DFT results

Crystal, Symmetry, Case, Functional, Remark, Magnetic moment [Bohr magnetons per atom], observed
orthorhombic CrAlO₂Cl₂, "Pmm2, No. 25", +1.5% uniaxial deformation along [010], DFT (PBE), -, 0.50, -
rhombohedral CoCu₂Al₂, "R3m, No. 160", -, DFT (PBEsol), -, 0.21, -
monoclinic Ag₂NiGeO₄, "Pc, No. 7", -, PBE+U, -, 0.25, -
cubic LaCoO3, Pm-3m, at 3 GPa, WC, -, 0.27, "LaCoO3 (perovskite, pseudocubic): saturation moment per atom = 0.7 μB (10 K, per Co, at 25 kOe in plane; epitaxial film, tensile-strained on SrTiO3/Si(100), SQUID magnetometry)"
LiAgFeTe2, C2/m, -, RPBE, not the ground state, 0.64, -
TaCo2, Fd-3m, -, r2SCAN meta-GGA, -, 0.99, -
tetragonal Ba₂TiRuO₆, "P4/mmm, No. 123", -1.5% biaxial strain parallel to (001), DFT-LDA, doubtful, 0.00, -
monoclinic Ca₃Mn₂Zn₂As₄, "C2/m, No. 12", -, DFT (PBE), -, 0.00, -
cubic Ba₂RuTaO₆, "Fm3̄m, No. 225", +3% uniaxial deformation along [001], WC, -, 0.09, -
trigonal Cr₅S₈, "P3̄m1, No. 164", at 2 GPa, r2SCAN+rVV10, -, 1.08, -
cubic Mn₃AlC, "Pm3̄m, No. 221", "-2.4% strain along [110], no Poisson relaxation", revPBE, -, 0.76, "unstrained Mn3AlC (Pm-3m): saturation moment per atom = 0.726 μB (powder, 77 K, Faraday balance)"
orthorhombic CrCoP, "Pmn2₁, No. 31", -, DFT (PBE), -, 0.00, -
SrCoOTe, Cmcm, -, DFT (PBEsol), -, 0.20, -
tetragonal Mn₅Ir₄Pd₁₁B, "P4/mmm, No. 123", -, DFT (PBE), -, 0.93, -
cubic NiFe, "Pm3̄m, No. 221", in the unit cell of NiZn, DFT (PBEsol), -, 1.76, "unstrained Fe0.5Ni0.5 (alloy, Fm-3m): saturation moment per atom = 1.65 μB (magnetisation)"
monoclinic Sr₃MnO₄F, "Cc, No. 9", -, PBE+U, -, 0.44, -